With HSE06, we obtain for BaZnTe2O7 (space group Ama2) (-2% biaxial strain in the (001) plane) a lattice parameter a of 5.439 Å, a b lattice parameter of 15.21 Å, a cell length c of 7.368 Å, a ρ_calc of 6.209 g/cm^3, an average nearest-neighbor distance of 1.977 Å and a shortest bond length from Ba to its first coordination sphere of 2.776 Å. In the lab, BaZnTe2O7 (Ama2) shows a = 5.55, b = 15.316, c = 7.31 Å (296 K, diffraction, on the paper's own axes).